First-principles data

crystal, symmetry, case, functional, remark, result, lab value
Ga3PAs2, "Imm2, orthorhombic", "(100) surface plane, d_slab = 7.9 Å", GGA-PBEsol, -, ionization energy 5.09 eV, -
inverse spinel magnesium gallate, "Imma, orthorhombic", "Zn_Ga defect (4-fold site), 1/16 substitution", r²SCAN, -, a-axis length 5.811 Å; length of lattice vector b 5.914 Å; c 8.269 Å; average bond length at the dopant site (4 nearest neighbors) 1.954 Å; change in cell volume per atom 0.539 %, -
zinc-blende ZnS, -, -, r²SCAN, -, calculated largest spacing between adjacent energy levels near the Fermi level 2.720 eV; calculated electronic gap between occupied and empty levels 2.720 eV, "band gap 3.7 eV (295 K, optical transmission)"
gallium indium oxide GaInO3, "R3c, rhombohedral", "(11-20) surface plane, d_slab = 5.3 Å", WC, -, EA 5.37 eV, -
ordered Si1.5Ge0.5C, "Imm2, orthorhombic", "(100) surface plane, d_slab = 9.4 Å", GGA-PBE, doubtful: it includes the strain energy of another functional's geometry, surface energy σ 1.29 J/m2, -
CsGeBrCl2, Cm, -, r²SCAN, -, effective mass of electrons 0.23 m_0, -
CrB-type YGe, -, "(010) surface plane, d_slab = 10.8 Å", GGA-PBE, -, workfunction 2.57 eV, -
α-molybdenum ditelluride, -, "sheet, 2-layer stack", vdW-DF-cx, doubtful, direction-averaged hole mass mh (harmonic mean) 4.342 m_0, -
iron nickel phosphide Fe3NiP2, "Pmn21, orthorhombic", -, GGA-PBEsol, -, magnetization M 0.62 μ_B/atom, -
L10 NiCu, -, "Mo_Cu defect, 1/16 substitution", GGA-PBE, -, substitution energy E_sub -0.69 eV, -
intermetallic TiCuAl, "P3m1, trigonal", "(11-20) surface plane, d_slab = 4.2 Å", rev-vdW-DF2, -, workfunction 4.25 eV, -
W2Ga5, -, "(100) film, about 14 Å thick, with Si for the outermost Ga", GGA-PBEsol, -, nearest-neighbor distance averaged over all atoms 2.599 Å; z_max − z_min of the atomic positions 12.72 Å; nearest-neighbour separation between a substitutional atom and the host film 2.447 Å, -
CrTaO4, Cmmm, "Nb substituting for Ta, 1 in 4", GGA-PBE, -, a-axis length 6.520 Å; length of lattice vector b 6.638 Å; c 3.067 Å; average bond length at the dopant site (6 nearest neighbors) 2.006 Å; change in cell volume per atom -0.273 %, -
galena (PbS), Fm-3m, "neutral O interstitial, 32-atom cell, Pb-rich", PW91, -, formation enthalpy -0.41 eV, -
delta′-niobium nitride, "P63/mmc, hexagonal", "(11-20) surface plane, d_slab = 4.5 Å", vdW-DF-cx, doubtful: it includes the strain energy of another functional's geometry, surface energy σ 3.13 J/m2, -
SnGe2O6, C2, -, rSCAN, -, effective mass of electrons 0.49 m_0, -